Computed values

Formula; Symmetry; Case; Theory; Remark; Cell volume per atom [Å^3/atom]; measured
ordered CaAuP₀.₅Sb₀.₅; P3m1; at 2 GPa; SevenNet-l3i5 (machine-learned potential); -; 22.7; -
Ir4Sn3Pb5; P-43m; -; r2SCAN; -; 23.3; -
Al4N3Sb; P3m1; at 3 GPa; PBEsol; -; 13.6; -
Cu₂HgPbTe₄; I4̄2m; -; PET-MAD-S 1.6 (machine-learned potential); -; 31.4; -
Ba₂OTe; P4/nmm; -; PET-OMAD-S (machine-learned potential); -; 31.3; volume 31.49 Å³/atom (200 K, diffraction)
NaCaLuH₆; P6̄; at 2.5 GPa; r2SCAN; -; 10.3; -
Ti3Sb; Pm-3n; -; OFR2; -; 17.3; volume 17.76 Å³/atom (diffraction)
antifluorite dimagnesium silicide; -; at 1.5 GPa; PBEsol; -; 20.6; Mg2Si (Fm-3m) at ambient pressure: volume 21.34 Å³/atom (diffraction)
FrFeF₆; R3̄m; -; HSE06; doubtful: two programs disagree under PBEsol; 19.2; -
ordered SrSiAs₁.₅P₀.₅; C2; -; r2SCAN; -; 24.9; -
WGe₅C₆; C222; -; GFN1-xTB (tight binding); -; 12.9; -
Cd₃Zn₃S₄Se₂; P3m1; -; Stillinger-Weber (force field); -; 23.2; -